DFT results

We ran PET-OMat-S (machine-learned potential) on CuFe5Se8 (space group F-43m) and found that its ΔEf is -0.19 eV/atom. When Sn5Ge6C (space group Pm) is calculated with PET-OMAD-S (machine-learned potential), the lowest Γ-point phonon frequency excluding acoustic modes (imaginary reported as negative) is 22.71 cm^-1. Measurements on SnSe (Fm-3m) find a volume of 27.27 Å³/atom (diffraction). We ran DFT (r2SCAN) on SnSe (space group F-43m) and found that its volume per atom is 37.9 A^3/atom. When UNi5 (space group F-43m) ((111) biaxial strain, ε = +3%) is calculated with r²SCAN+SOC, the volume per atom is 12.9 A^3/atom. We ran optPBE-vdW on Y4SnSbS2 (space group P2/m) ((010) biaxial strain, ε = -2.4%) and found that its DOS within ~0.2 eV of EF is 0.313 states/eV per atom. We ran DFT (PBEsol) on NbPt2Ni (space group I4/mmm) (lattice fixed to that of HfPt2Ni) and found that its stiffness matrix element C13 is 168.7 GPa, its stiffness matrix element C33 is 339.5 GPa, its stiffness matrix element C44 is 120.5 GPa, its highest spin moment of any atom is 0.000 μB, its VRH Poisson's ratio is 0.297 and its vL (polycrystal) is 4.870 km/s. We ran DFT (PBEsol) on Sc4InY2N7 (space group R-3m) (under 4.5 GPa pressure) and found that its volume per atom is 12.0 A^3/atom. We ran GLLB-SC on CsO2Cl (space group Cmcm) (+3% (100) biaxial strain, out-of-plane dimension fixed) (remark: doubtful: the differences between the cells may be largely numerical noise or rounding) and found that its CBM effective mass is 1.22 m_e. We ran vdW-DF2 on H8TiN2F6 (space group P-3m1) (at 3 GPa) and found that its computed lowest direct band-gap energy E_dir is 4.576 eV. When InGa3Al3P7 (space group R3m) is calculated with DFT (PBEsol), the ΔEf is -0.44 eV/atom. When Ba3Ga2O6 (space group I4/mmm) (under 10 GPa pressure) is calculated with SCAN, the CBM effective mass is 0.43 m_e. We ran SG4 on Ca3SnF2 (space group Cmcm) (under 0.5 GPa pressure) and found that its computed lowest direct band-gap energy E_dir is 0.995 eV. When Au2Cu3NiGa2 (space group Amm2) is calculated with DFT (r2SCAN), the computed E_gap is 0.00 eV. In experiments on Mg2GeO4 (Fd-3m), the volume is 10.01 Å³/atom (diffraction). When Mg2GeO4 (space group Fd-3m) is calculated with DFT (LDA), the volume per atom is 9.8 A^3/atom. When Sc3Au2Ga (space group P4/mmm) is calculated with SevenNet-l3i5 (machine-learned potential), the volume per atom is 19.7 A^3/atom. When SnPb2Si13 (space group P-42m) ((001) biaxial strain, ε = +1.2%) is calculated with DFT (r2SCAN), the a is 5.732 Å, the lattice constant c is 11.31 Å, the ρ is 4.013 g/cc, the average nearest-neighbor distance is 2.433 Å, the minimum first-shell distance around Pb is 2.595 Å and the longest Pb–X distance (X = first-shell neighbor) is 2.614 Å. We ran mBJ on SiGe5N8 (space group Pm) (+5.4% shear strain between [001] and [010]) (remark: doubtful) and found that its hole eff. mass (directional harmonic avg.) is 4.808 m_e. We ran WC on RbZn2Cl5 (space group C2) and found that its ΔEf is -1.48 eV/atom. We ran WC on L12 VPd3 and found that its computed E_gap is 0.00 eV. When In3Ga2As5 (space group P4/mmm) is calculated with hybrid DFT (HSE06), the computed E_gap is 0.00 eV. When Bi2CF2 (space group P-3m1) is calculated with DFT (PBEsol), the lowest Γ-point phonon frequency excluding acoustic modes (imaginary reported as negative) is -62.11 cm^-1. When Mo5RhPt2 (space group P3m1) is calculated with MACE-MPA-0 (machine-learned potential) (remark: without LO-TO splitting), the highest-frequency Γ mode without LO–TO splitting is 194 cm^-1. When SrPd2CdAl (space group I-4m2) is calculated with rSCAN, the DOS within ~0.2 eV of EF is 0.426 states/eV per atom. When Ag6Co (space group R-3) is calculated with DFT (r2SCAN), the θD from elastic constants is 230.8 K. We ran OFR2 on Fe2Si (space group P-3m1) (+1.6% uniaxial strain along [0001]) and found that its DOS within ~0.2 eV of EF is 0.485 states/eV per atom, its DOS spin polarization near EF is 71.72 % and its highest spin moment of any atom is 2.586 μB. When ReRu2Sb (space group Fm-3m) (lattice fixed to that of MnRu2Sb) is calculated with DFT (r2SCAN), the DOS within ~0.2 eV of EF is 0.484 states/eV per atom, the Fermi velocity averaged over the Fermi surface is 4.310 10⁵ m/s, the DOS spin polarization near EF is 77.90 % and the highest spin moment of any atom is 1.746 μB. We ran SevenNet-0+D3(BJ) (machine-learned potential) on XeCl2 (space group I4/mmm) (remark: doubtful: it relaxed to a cell whose proportions differ from the given one's by over 8%) and found that its ΔEf is 0.02 eV/atom. When TiNbV2Pd12 (space group I4/mmm) is calculated with MACE-MPA-0 (machine-learned potential), the lowest Γ-point phonon frequency excluding acoustic modes (imaginary reported as negative) is 61.99 cm^-1. When CrV2MoN4 (space group P3m1) (P3m1 order with 4% unlike pairs) is calculated with DFT (r2SCAN), the computed E_gap is 0.00 eV. We ran DFT (PBEsol) on HfMo3N4 (space group C2/m) (-1% uniaxial strain along [001]) and found that its volume per atom is 10.2 A^3/atom. We ran DFT (r2SCAN) on CuAgSi4Sb6 (space group Cm) (remark: doubtful: it includes the strain energy of another functional's geometry) and found that its ΔEf is 0.16 eV/atom. When zinc-blende MgSe (space group F-43m) (+2.25% shear strain between [001] and [110]) is calculated with PBEsol+D3(BJ), the hole eff. mass (directional harmonic avg.) is 0.527 m_e, the strain energy per atom is 0.873 meV per atom and the shear stress is 0.490 GPa.